Calculated properties

WC run on SrAg2Se2 (strontium silver selenide) in P-3m1 finished: direction-averaged hole mass m_h (harmonic mean) = 0.160 m_e
HLE16 run on ZnPb3SeTe3 in Amm2 (remark: doubtful) finished: effective mass of electrons = 0.31 m_e
r2SCAN meta-GGA run on ReRh2 in Immm finished: mean atomic volume = 13.9 Å³ per atom
DFT-LDA run on Zr3Co in Cmcm, +2.25% shear strain between [010] and [001] finished: theoretical VBM–CBM gap = 0.00 eV
PET-OMat-S (machine-learned potential) run on Ba2Sr2Pd in P4/mmm finished: mean atomic volume = 49.2 Å³ per atom
DFT-LDA run on Mg3Pt2Cu in Cmmm finished: electronic density of states near the Fermi level (within about 0.2 eV) = 0.338 states/eV per atom
r2SCAN meta-GGA run on Al4BAs5 in R3m finished: mean atomic volume = 21.1 Å³ per atom
r2SCAN+D3(BJ) run on HCl in Cmc21, at 1 GPa finished: minimum optical phonon frequency ω_min at the Γ point (imaginary modes negative) = 81.47 cm^-1
optB86b-vdW run on BeHg2Te3 (beryllium mercury telluride) in Cmc21 finished: direction-averaged hole mass m_h (harmonic mean) = 0.110 m_e
PET-OMat-S (machine-learned potential) run on TaPd2 in Immm, -1.5% uniaxial strain along [001] finished: mean atomic volume = 15.8 Å³ per atom [expt.: unstrained TaPd2 (Immm): volume 15.36 Å³/atom (diffraction)]
SCAN run on La-Ca-Ni-Cu compound LaCaNiCu in Amm2 finished: electronic density of states near the Fermi level (within about 0.2 eV) = 0.709 states/eV per atom
r2SCAN meta-GGA run on BaRuAs (barium ruthenium arsenide) in P4/nmm finished: 300 K lattice-scattering resistivity in the basal plane = 51.12 μΩ·cm, c-axis electron-phonon resistivity at 300 K = 72.08 μΩ·cm, λ = 0.243, average distance an electron travels between collisions at 300 K = 6.760 nm
PBEsol+DMFT run on Ti-Al compound TiAl5 in Cm finished: largest long-lived d-shell local moment in the paramagnetic state = 0.178 μB, maximum instantaneous local moment of a d shell = 1.671 μB, QP mass enhancement = 1.100
HSE06 hybrid DFT run on CaF2 (calcium fluoride) in Fm-3m, +3.38% shear strain between [001] and [110] finished: theoretical minimum direct energy gap = 9.697 eV [expt.: unstrained CaF2 (fluorite, Fm-3m): smallest direct gap 11.7 eV (single crystal, Γ15-Γ1 interband transition, above exciton peak, reflection spectra)]
MACE-MPA-0 (machine-learned potential) run on LiAuH2 (lithium gold hydride) in R-3m, -3% uniaxial strain along [11-20], other dimensions held finished: minimum optical phonon frequency ω_min at the Γ point (imaginary modes negative) = 224.1 cm^-1
EAM (force field) run on PdAu3 in I4/mmm finished: mean atomic volume = 16.4 Å³ per atom
rigid-ion Morse (force field) run on TiGeO4 in I-4m2, -3.6% biaxial strain in the (110) plane, other dimensions held finished: strain-induced change in total energy = 45.30 meV atom⁻¹, mean biaxial stress (tension positive) = -20.21 GPa
r2SCAN meta-GGA run on LuAuTe2 (lutetium gold telluride) in R-3m finished: effective mass of electrons = 0.24 m_e
rVV10 run on SnO (tin oxide) in Pmn21 finished: mean atomic volume = 19.6 Å³ per atom [expt.: SnO (P4/nmm): volume 18.13 Å³/atom (296 K, diffraction)]
r2SCAN meta-GGA run on BaPtSi3 in I4mm finished: mean atomic volume = 19.7 Å³ per atom
HSE06 hybrid DFT run on Y4Ti4Pb3Ge in I4mm finished: electronic density of states near the Fermi level (within about 0.4 eV) = 0.405 states/eV per atom, spin polarisation near the Fermi level = -19.08 %, maximum site-projected spin moment = 0.962 μB
GGA-PBEsol run on LaScGe2 in Amm2 finished: isotropic Poisson ratio (VRH) = 0.280, longitudinal acoustic velocity (polycrystalline average) = 4.694 km s⁻¹, polycrystalline shear wave velocity = 2.594 km s⁻¹, Debye temperature from elastic wave velocities = 303.9 K
SevenNet-0 (machine-learned potential) run on NbCr3C4 in Pm-3m finished: ΔH_f = 0.06 eV/atom
HSE12s run on ordered Ba0.5Sr0.5FeO3 in Fm-3m finished: minimum optical phonon frequency ω_min at the Γ point (imaginary modes negative) = 134.3 cm^-1
PET-OMat-S (machine-learned potential) run on Ta2VSi6 (tantalum vanadium silicide) in C222 (remark: without LO-TO splitting) finished: highest phonon wavenumber at q = 0 (without LO–TO splitting) = 420 cm^-1
rVV10 run on GaTlSSe in P63mc, +3.6% biaxial strain in the (0001) plane finished: strain-induced change in total energy = 14.21 meV atom⁻¹, mean biaxial stress (tension positive) = 2.160 GPa
HSE06 hybrid DFT run on ordered Pd2Ge0.5Si0.5 in P4/mmm finished: ΔH_f = -0.68 eV/atom
PET-OMAD-S (machine-learned potential) run on ordered Cd0.6Zn0.4S0.2Te0.8 in Imm2 finished: bulk modulus B_0 = 46 GPa
AM05 run on ordered Ba0.5Sr0.25Ca0.25 in P4mm (remark: doubtful) finished: Drude plasma frequency for light polarized along c = 2.122 eV
PBEsol+DMFT run on TiSe2 in Fd-3m finished: largest long-lived d-shell local moment in the paramagnetic state = 0.037 μB, maximum instantaneous local moment of a d shell = 1.410 μB
MACE-MPA-0 (machine-learned potential) run on TiAl2Si (titanium aluminum silicide) in I-4m2 finished: G_H = 84.81 GPa, E_VRH = 205.3 GPa, second-order elastic constant C11 = 204.2 GPa, second-order elastic constant C12 = 118.3 GPa, second-order elastic constant C13 = 51.14 GPa, second-order elastic constant C33 = 218.1 GPa
GGA-PBEsol run on Pt2AgZn in P4/mmm finished: minimum optical phonon frequency ω_min at the Γ point (imaginary modes negative) = 74.04 cm^-1, 300 K lattice-scattering resistivity in the basal plane = 3.314 μΩ·cm, c-axis electron-phonon resistivity at 300 K = 3.632 μΩ·cm, λ = 0.168, average distance an electron travels between collisions at 300 K = 28.87 nm